crystal  space group  case  functional  atomic volume [Å^3/atom]  measured
CdAl4SbAs3Se  Pm  +2.25% biaxial strain in the (100) plane  PBEsol  25.8  -
trigonal TaAlSi  P3112  -  mBEEF  15.1  -
orthorhombic NbO2  Fmm2  -  SCAN+rVV10  12.4  NbO2 (I41/a): volume = 11.72 Å³/atom (diffraction)
monoclinic TiVPtS6  Cm  under biaxial strain of -2% in the (010) plane  BEEF-vdW  20.0  -